Within DFT (PBE), Cr6Fe6B (Fd-3m) is found to have a maximum atom-resolved spin moment of 0.990 Bohr magnetons.

Within revPBE, KScSn2O6 (Amm2) (on the lattice of KScTi2O6) is found to have a computed Eg (direct) of 3.612 eV.

Within MACE-MPA-0 (machine-learned potential), CaMgCuS3 (P-6) is found to have a V/N of 21 A^3/atom.

Pt2AgCu5 (Cmmm) (+0.75% biaxial strain in the (010) plane) was studied in EAM (force field), where its V/N equals 13 A^3/atom.

Within DFT (PBE), Al2PSb (R3m) (on the lattice of Al2AsSb) (remark: without LO-TO splitting) is found to have a highest optical phonon frequency at Γ of 377 cm^-1.

Within DFT (PBEsol), MnP-type palladium monosilicide is found to have a V/N of 15 A^3/atom. When PdSi (Pnma) is measured, the volume is 14.65 Å³/atom (diffraction).

Within DFT (PBEsol), ordered In0.75Ga0.25P0.25As0.75 (R3m) (+1.5% uniaxial strain along [11-20]) is found to have a c-axis length of 41.14 Å, a D_calc of 5.287 g/cm³, an average distance from each atom to its closest neighbor of 2.545 Å, a minimum distance from As to its nearest neighbors of 2.453 Å, a distance from arsenic to the furthest atom in its first coordination sphere of 2.625 Å and an average transverse strain of -0.422 %.

Within DFT (PBE), Y3FeB7 (Cmcm) is found to have a formation energy per atom of -0.6 eV/atom.

Within HSE06@PBE, vacancy-ordered double perovskite Rb2SnBr6 (Fm-3m) (at 1 GPa) is found to have a computed energy band gap of 2.0 eV.

Within DFT (PBEsol), Cd2Zn6S7Se (P3m1) is found to have a computed Eg (direct) of 1.263 eV.

Within PET-MAD-S 1.6 (machine-learned potential), BaCaAg2Si2 (Pmm2) is found to have a V/N of 25 A^3/atom.

Within SCAN, TiVO4 (Cmmm) (remark: doubtful: it includes the strain energy of another functional's geometry) is found to have a relative total energy (Pmn21 phase taken as zero) of -52.01 meV per atom.

IrPdGeSi (Pm) (+1.2% biaxial strain in the (100) plane) was studied in DFT (LDA), where its distance from palladium to the furthest atom in its first coordination sphere equals 3.014 Å and its out-of-plane strain ε⊥ for the (100) orientation equals -0.842 %.

ordered Sn0.5Ge0.25Si0.25 (Pmm2) was studied in DFT (PBE), where its V/N equals 29 A^3/atom.

Within DFT (LDA), Cr3TaCN3 (P3m1) (-0.8% uniaxial strain along [0001]) is found to have a density of states within about 0.2 eV of the Fermi energy of 0.419 states/eV per atom.

Within DFT (PBEsol), Ba2ZrSnO6 (P4/mmm) is found to have a CBM effective mass of 0.31 mₑ.

yttrium monoaluminate (R-3c) was studied in DFT (PBEsol), where its lowest optical-branch frequency at the BZ center (negative for an imaginary mode) equals 12.77 cm^-1, its mean high-frequency relative permittivity equals 4.278, its mean long-wavelength refractive index equals 2.068 and its double refraction (ne − no) equals -0.048. Experimentally, YAlO3 (Pnma) has a refractive index of 1.95 (single crystal, at 370 nm, Ce-activated) and a size of the birefringence of 0.017 (single crystal, at 589 nm). Experimentally, YAlO3 (orthorhombic distorted perovskite (Pbnm), Pnma) has an electronic permittivity of 3.625 (single crystal, along b, 300 K, spectroscopic ellipsometry).

WZ indium monophosphide (+1.6% uniaxial strain along [1-100], other dimensions held) was studied in DFT (PBE), where its computed Eg (direct) equals 0.313 eV. As measured, InP (P63mc) has a band gap of 1.42 eV (nanostructure, 300 K, photoluminescence).

monoclinic dirubidium molybdate (+1% uniaxial strain along [100]) was studied in DFT (PBE), where its computed Eg (direct) equals 4.476 eV.

Within DFT (LDA), a 2D form of VSSe (+1% biaxial strain in its plane) is found to have a net spin moment of 0.0 Bohr magnetons per atom.

gray selenium (Se) (-2% biaxial strain in the (0001) plane) was studied in PET-MAD-S 1.6+D3(BJ) (machine-learned potential) (remark: doubtful: it relaxed to a cell whose proportions differ from the given one's by over 8%), where its E(ε) − E(0) equals 1.222 meV per atom and its half-trace of the in-plane stress tensor (compression negative) equals -0.372 GPa.

Within DFT (PBE), Ti6NbN7 (R-3m) (at 6 GPa) is found to have a density of states within about 0.4 eV of the Fermi energy of 0.422 states/eV per atom.

ordered HfS1.5Se0.5 (Cm) was studied in PBE+D3(BJ), where its D_calc equals 6.656 g/cm³, its average distance from each atom to its closest neighbor equals 2.546 Å, its length of lattice vector a equals 12.43 Å, its lattice parameter b equals 3.537 Å, its c-axis length equals 6.125 Å and its lattice angle β of the conventional cell equals 99.68 degrees.

Within optB88-vdW, ordered Sr0.5Ca0.5ZrO3 (P4/mmm) is found to have a CBM effective mass of 0.52 mₑ.

Within PW91, 6H-carborundum (P6_3mc) (remark: doubtful: it includes the strain energy of another functional's geometry) is found to have a formation energy per atom of -0.2 eV/atom. In experiments on SiC (P63mc), the formation enthalpy is -65.2 kJ/mol (6H, 298 K).

Within LDA (VWN), silver tantalate (R-3c) (+1.5% uniaxial strain along [0001], other dimensions held) is found to have a computed energy band gap of 1.7 eV.

WMoSe4 (P-6m2) was studied in rev-vdW-DF2, where its D_calc equals 8.011 g/cm³, its average distance from each atom to its closest neighbor equals 2.543 Å, its length of lattice vector a equals 3.303 Å, its c-axis length equals 13.07 Å and its average nearest-neighbor distance at the 3-coordinate Se site equals 2.543 Å.

Within DFT (r2SCAN), a sheet of SrO is found to have an ionization potential (IP) of 3.4 eV.

Within PBE+D3(BJ), ZrTe2 (P-3m1) (-2% biaxial strain in the (0001) plane) is found to have a lowest optical-branch frequency at the BZ center (negative for an imaginary mode) of 101.5 cm^-1.

Within vdW-DF-C09, ScCu2InO4 (P2/m) is found to have a formation energy per atom of -1.9 eV/atom.

ZrSiC2 (P63mc) (-3% biaxial strain in the (0001) plane) was studied in GLLB-SC, where its computed Eg (direct) equals 1.674 eV.

Within PBE+D3(BJ), InAlO3 (Pm-3m) is found to have a computed energy band gap of 0.0 eV.